First-principles data

| Formula | Space group | Case | Theory | Volume [Å3/atom] | experimental value |
|---|---|---|---|---|---|
| C15 NbCr2 | Fd-3m | +0.5% biaxial strain in the (001) plane | r²SCAN+rVV10 | 13.7 | unstrained NbCr2 (Fd-3m): volume 14.13 Å³/atom (diffraction) |
| Al2As4In4NSb | Pm | - | DFT-PBEsol | 24.8 | - |